DFT results

Within PBE+D3(BJ), NbSnS3Se (space group P3m1, trigonal) is found to have a density ρ of 5.108 g/cm^3, a mean NN distance of 2.543 Å, a unit-cell edge length a of 3.533 Å, a c-axis length of 11.63 Å and a ⟨dNN⟩ (Nb site, 6-fold coordination) of 2.560 Å.
As measured, Li3Ga2 (R-3m) has a = 4.367, c = 13.896 Å (diffraction). Li3Ga2 (space group R-3m, rhombohedral) was studied in DFT-r2SCAN, where its density ρ equals 3.598 g/cm^3 and its c-axis length equals 13.78 Å.
Fe2RuCd (space group Fm-3m, cubic) was studied in DFT-PBEsol, where its density ρ equals 9.707 g/cm^3, its mean NN distance equals 2.624 Å, its unit-cell edge length a equals 6.060 Å and its ⟨dNN⟩ (Cd site, 8-fold coordination) equals 2.624 Å.
Within DFT-PBE, Zr2Ge2PI (space group P4mm, tetragonal) is found to have a density ρ of 6.403 g/cm^3, a mean NN distance of 2.751 Å, a unit-cell edge length a of 3.700 Å, a c-axis length of 9.200 Å and a ⟨dNN⟩ (I site, 5-fold coordination) of 3.074 Å.
Within DFT-r2SCAN, CoRuAl (space group F-43m, cubic) is found to have a density ρ of 6.649 g/cm^3, a mean NN distance of 2.475 Å, a unit-cell edge length a of 5.716 Å and a ⟨dNN⟩ (Ru site, 8-fold coordination) of 2.475 Å.
Within DFT-PBEsol, Gd2Mo2O7 (space group Fd-3m, cubic) (under uniaxial strain of -0.5% in the [001] direction) is found to have a density ρ of 7.551 g/cm^3, a mean NN distance of 2.075 Å, a minimum distance from Mo to its nearest neighbors of 2.018 Å, a longest center-to-vertex distance in the Mo coordination polyhedron of 2.019 Å and an average lateral strain of 0.172 %.
Cu3PS4 (space group Pmc21) was studied in DFT-PBEsol, where its density ρ equals 4.154 g/cm^3, its mean NN distance equals 2.154 Å, its unit-cell edge length a equals 7.196 Å, its b lattice parameter equals 6.154 Å and its c-axis length equals 6.316 Å.
PbAg4Sb2 (space group R-3m, rhombohedral) was studied in DFT-PBE, where its density ρ equals 8.866 g/cm^3, its mean NN distance equals 2.936 Å, its unit-cell edge length a equals 4.752 Å, its c-axis length equals 25.34 Å and its ⟨dNN⟩ (Pb site, 14-fold coordination) equals 3.606 Å.